Calculated properties

vdW-DF2 gives a (100) slab of beta-gallium oxide (6.0 Å slab) an electron affinity χ of 5.28 eV. Experimentally, the (100) surface of Ga2O3 (C2/m) has an electron affinity of 4 eV (single crystal, (100) face, photoemission spectroscopy). PBE+rVV10L gives a (101) slab of dinickel boride (Ni2B) in No. 140 (4.9 Å slab) (remark: doubtful) a DOS within ~0.2 eV of EF of 0.549 states/eV per atom. DFT-PBEsol gives the (010) surface of TiNbSi4 in P21/m (3.6 Å film) a WF of 4.43 eV. revTPSS predicts that a neutral Vac(Mo) center in a sheet of molybdenum disulfide (MoS2) (S-rich, in-plane εxx = εyy = +1.2%, 36 atoms per cell) (remark: doubtful: it includes the strain energy of another functional's geometry) has a defect formation energy of 4.83 eV. DFT-PBE predicts that a (010) slab of ZnCd2SeTe2 in No. 44 (6.5 Å slab) has an electron affinity χ of 3.78 eV. MS2 gives a (100) slab of lanthanum ditelluride (LaTe2) in No. 28 (11.3 Å slab) a WF of 4.94 eV. MACE-MPA-0 (machine-learned potential) gives GaAuGeTe2Se2 in No. 5 a G_VRH of 13.90 GPa, a Young's modulus E in the Hill approximation of 35.88 GPa, a maximum phonon frequency at Γ (simulation cell) of 223.0 cm^-1 and a ΔE_mix vs. I-4 AuGaGeSe4 and I-4 AuGaGeTe4 of 3.479 meV per atom. SevenNet-l3i5 (machine-learned potential) predicts that ordered AgTa0.5Nb0.5O3 in No. 146 has a cell volume per atom of 12.7 Å^3/atom. DFT (r2SCAN) gives the (001) surface of cubic CsO4Cl in F-43m (12.1 Å film) an E_surf of 0.07 J/m^2. DFT-PBEsol predicts that a (111) slab of Fe3Ge (approximately 8 Å thick, with Pt on the outermost Fe sites) has a WF of 5.02 eV. HSE06@PBE predicts that cesium iodide (CsI) in No. 225 has a calculated energy band gap of 4.76 eV. In experiments on CsI (phase not stated), the band gap is 6.2 eV (Tl-activated, approximate). PW91 gives a neutral Vac(S) center in Rh2CuS4 in No. 141 (pure-element reservoirs, 28-atom supercell) (remark: doubtful: it includes the strain energy of another functional's geometry) a defect formation energy of 1.97 eV.